Computed values

According to r2SCAN+D3(BJ), Cl substituting for S (site 5 of 6) in W$_{2}$MoS$_{6}$ (#1) (1/24 substitution) has an energy of substitution of 1.3 eV. According to r2SCAN, the (10$\bar{1}$0) face of MgVN$_{2}$ (#166) (5.8 Å thin film) has an average nearest-neighbor distance ⟨d$_{NN}$⟩ of 1.903 angstrom, a film thickness measured between the outermost atomic centers of 5.067 angstrom and a minimum nearest-neighbour distance of 1.634 angstrom. According to PBEsol, the (110) face of MnFe$_{4}$Ni$_{5}$ (#83) (7.8 Å thin film) has a surface energy σ of 2.9 J m-2. At the r2SCAN level, full-Heusler HfNi$_{2}$Sn shows a mean atomic volume of 15 A^3/atom. As measured, HfNi2Sn (Fm-3m) has a volume of 15.19 Å³/atom (diffraction). According to HSE06, the (10$\bar{1}$0) face of TaMo$_{5}$ (#164) (15.5 Å thin film) (remark: doubtful: it includes the strain energy of another functional's geometry) has a surface energy σ of 3.4 J m-2. At the PET-OMAD-S (machine-learned potential) level, HfZrS2Se2 (Cm) (remark: doubtful: it includes the strain energy of another functional's geometry) shows a ΔH$_{f}$ of -1.5 eV/atom. At the PET-OMat-S (machine-learned potential) level, HfIrGe (#186) shows a ΔH$_{f}$ of -0.8 eV/atom. According to PBEsol, a neutral Pd antisite on the In site in Ba$_{2}$Pd$_{3}$In (#166) (supercell size: 24 atoms) has a DOS near E$_{F}$ (about ±0.4 eV) of 0.410 states/eV per atom. According to BEEF-vdW, orthorhombic CaTiO3 (Pnma) has a ΔH$_{f}$ of -3.2 eV/atom. Experimentally, CaTiO3 (Pnma) has a formation enthalpy of -1660.8 kJ/mol, or -3.4426 eV/atom (perovskite, 298 K). At the HSE06 level, the (100) face of In$_{2}$GaAs$_{3}$ (#36) (4.1 Å thin film) shows a surface energy σ of 0.4 J m-2. At the OFR2 level, Pd$_{2}$SnSe$_{3}$ (#164) (remark: doubtful: it includes the strain energy of another functional's geometry) shows a ΔH$_{f}$ of -0.4 eV/atom. At the PBEsol level, the (100) face of CaCo$_{2}$Sn$_{2}$ (#139) (4.2 Å thin film) shows a surface energy σ of 1.0 J m-2. According to r2SCAN+D3(BJ)-ATM, P substituting for C in LaCO (#12) (1/8 substitution) has a total spin moment per cell of 1 μB and a highest spin moment of any atom of 0.212 μB. At the PBEsol level, a (100) film of CaLa2Pd (about 11 Å thick (on the ordered crystal's own axes)) shows a unit-cell edge length a of 6.409 angstrom, a b-axis lattice constant of 10.25 angstrom, an average nearest-neighbor distance ⟨d$_{NN}$⟩ of 2.909 angstrom and a thickness t measured between outermost atomic centres of 10.59 angstrom. At the HSE06 level, F substituting for O in a sheet of NiO$_{2}$ (1/24 substitution) (remark: doubtful: differences from other cells or methods may come from unequal k-meshes, smearings or other settings) shows a calculated largest E$_{g}$ near the Fermi energy of 1.442 eV, a calculated energy gap between occupied and unoccupied states of 1.442 eV and a highest spin moment of any atom of 0.840 μB. According to HSE06, Sc substituting for Ta in TaW$_{2}$Mo (#123) (1/8 substitution) has a DOS near E$_{F}$ (about ±0.4 eV) of 0.371 states/eV per atom. At the PBEsol level, ZrTi$_{3}$Au$_{4}$In$_{8}$ (#139) shows a DOS near E$_{F}$ (about ±0.4 eV) of 0.509 states/eV per atom and an alloy formation enthalpy from the P4/mmm parent compounds TiAuIn$_{2}$ and ZrAuIn$_{2}$ of 4.025 meV per atom. At the HSE06+D3(BJ) level, SbAs$_{3}$ (#43) (remark: doubtful: it includes the strain energy of another functional's geometry) shows a ΔH$_{f}$ of 0.0 eV/atom. At the HSE06 level, a neutral Al antisite on the As site (site 3 of 3) in InAl$_{5}$As$_{6}$ (#1) (relative to the pure elements, supercell of 36 atoms) (remark: doubtful: it includes the strain energy of another functional's geometry) shows an E$_{form}$ of 3.9 eV. At the PBEsol level, YPo (#225) shows a mean atomic volume of 31 A^3/atom. In the lab, YPo (Fm-3m) shows a volume of 30.53 Å³/atom (diffraction). According to rVV10, MnCoSe$_{2}$ (#115) (remark: doubtful) has a DOS near E$_{F}$ (about ±0.2 eV) of 0.985 states/eV per atom, a mean carrier speed at the Fermi energy of 1.792 10⁵ m/s, a spin polarisation in the vicinity of the Fermi level of -1.53 %, a modulus of rigidity (Hill average) of 19.41 GPa, a Young's modulus (Voigt–Reuss–Hill average) of 48.69 GPa and a stiffness matrix element C11 of 85.62 GPa. At the LDA+SOC level, the (100) face of IrCuZnGa (#119) (9.5 Å thin film) shows a DOS near E$_{F}$ (about ±0.2 eV) of 0.363 states/eV per atom. According to LDA, Ge substituting for In (site 2 of 3) in In$_{3}$GaAl$_{2}$As$_{6}$ (#8) (1/9 substitution) (remark: doubtful: it includes the strain energy of another functional's geometry) has an energy of substitution of 1.1 eV. According to r2SCAN, In substituting for Zn (next to 8 Ni) in ZrNi$_{3}$Zn$_{2}$ (#164) (25% In-doped) has a DOS near E$_{F}$ (about ±0.4 eV) of 0.604 states/eV per atom. At the MACE-MPA-0 (machine-learned potential) level, BaIrO5 (P-1) shows a lowest zone-center optical phonon frequency (negative if imaginary) of 51.69 cm⁻¹. According to PBEsol, In$_{8}$AlGaAs$_{10}$ (#8) has a ΔH$_{f}$ of -0.2 eV/atom. At the PET-OMat-S (machine-learned potential) level, Er substituting for Nb in palmierite-type Ba$_{3}$Nb$_{2}$O$_{8}$ (#166) (1/4 substitution) shows an energy of substitution of 4.4 eV. At the BLYP level, V5Ru2 (C2/m) (remark: doubtful: it includes the strain energy of another functional's geometry) shows a ΔH$_{f}$ of -0.3 eV/atom. According to r2SCAN, Br substituting for S in a sheet of GaSF (1/12 substitution) has a calculated largest E$_{g}$ near the Fermi energy of 3.863 eV and a calculated energy gap between occupied and unoccupied states of 0.000 eV. According to r2SCAN+rVV10, neutral interstitial Co in La$_{6}$CoZn$_{2}$ (#189) (relative to the pure elements, supercell of 27 atoms) (remark: doubtful: it includes the strain energy of another functional's geometry) has an E$_{form}$ of 0.2 eV. According to PBEsol, ThTl2Au2Te4 (C2/m) has a unit-cell edge length a of 16.74 angstrom, a b-axis lattice constant of 4.540 angstrom and a cell length c of 8.261 angstrom. At the EAM (force field) level, the (110) face of Fe$_{5}$Co$_{4}$Ni (#83) (8.8 Å thin film) shows a surface energy σ of 2.0 J m-2.